1. InAlN2 (P3m1): PBE volume 13.3 A^3/atom
2. orthorhombic ordered KCl0.75Br0.25 (Pmmm, #47), +2.4% biaxial strain parallel to (010): LDA volume 25.9 A^3/atom
3. 15R-ZnS, under uniaxial strain of +1% in the [1-100] direction: PBE volume 20.3 A^3/atom; vs experiment: unstrained ZnS (15-layer polytype, R3m): volume = 19.85 Å³/atom (diffraction)
4. rhombohedral ordered PbZr0.5Ti0.5O3 (R3m, #160): r2SCAN volume 13.5 A^3/atom
5. rhombohedral Ti2NbTa2C5 (R3m, #160), under uniaxial strain of -1% in the [1-100] direction: PBEsol volume 10.5 A^3/atom
6. NaCl-type BaS: r2SCAN volume 33.4 A^3/atom; vs experiment: volume = 32.58 Å³/atom (diffraction)
7. WS2 (P63/mmc), +1% biaxial strain in the (0001) plane: PBE+D3(BJ) volume 17.7 A^3/atom; vs experiment: unstrained WS2 (P63/mmc): volume = 17.68 Å³/atom (diffraction)
8. Ge3SSe2 (Immm): rev-vdW-DF2 volume 22.2 A^3/atom
9. CoNi3Si8 (Cmmm), -0.8% uniaxial strain along [010]: GFN1-xTB (tight binding) volume 14.5 A^3/atom
10. orthorhombic InVO4 (Cmmm, #65): PBE volume 11.6 A^3/atom; vs experiment: InVO4 (Cmcm): volume = 13.53 Å³/atom (diffraction)
11. trigonal PtTeSe (P3m1, #156): LDA volume 21.4 A^3/atom
12. monoclinic ordered In0.25Al0.75As (Cm, #8), under uniaxial strain of +1% in the [001] direction: SevenNet-l3i5+D3(BJ) (machine-learned potential) volume 24.3 A^3/atom
13. FeCoNi2 (R-3m), -1.5% biaxial strain in the (0001) plane: SevenNet-l3i5 (machine-learned potential) volume 10.6 A^3/atom
14. trigonal GaAl2N3 (P3m1, #156): PET-OMat-S+D3(BJ) (machine-learned potential) volume 10.8 A^3/atom
15. trigonal MgCd3Zn2S6 (P3m1, #156), under uniaxial strain of +0.75% in the [1-100] direction: PBE volume 23.5 A^3/atom
16. Na2PtO6 (R-3), at 1.5 GPa: PET-OMat-S+D3(BJ) (machine-learned potential) volume 11.2 A^3/atom
17. hexagonal CaMg4Hf (P-6m2, #187): revPBE volume 25.3 A^3/atom
18. fcc Ca, under 2 GPa pressure: LDA volume 34.5 A^3/atom; vs experiment: Ca (Fm-3m) at ambient pressure: volume = 43.34 Å³/atom (diffraction)
19. monoclinic BaSr2Sn3O6 (C2, #5): LDA volume 16.7 A^3/atom
20. tetragonal Sr2RuNbO6 (P4/mmm, #123), under uniaxial strain of -2% in the [110] direction: MACE-MPA-0 (machine-learned potential) volume 13.2 A^3/atom
21. SnSiO4 (P321): r2SCAN volume 19.4 A^3/atom
22. cubic NiCo2Te4 (Fd-3m, #227): PBEsol volume 20.3 A^3/atom
23. HfZr3O8 (I4/mmm): MACE-MPA-0 (machine-learned potential) volume 11.3 A^3/atom
24. triclinic PbSiGe2 (P1, #1): PET-OMat-S (machine-learned potential) volume 27.0 A^3/atom